First-principles data

We ran HSE06 on BiO3Rh (Pnma) and found that its calculated least direct gap is 1.98 eV, its calculated band gap with spin-orbit coupling is 1.66 eV and its calculated least direct gap with spin-orbit coupling is 1.95 eV. Measurements on it find a band gap of 1.3 eV (powder, diffuse reflectance). When PuSe3Tl2 (P2_1/m) is calculated with r2SCAN+rVV10, the mean Bader charge (Tl) is 0.55 e, the mean Bader charge (Pu) is 1.79 e and the mean Bader charge (Se) is -0.96 e.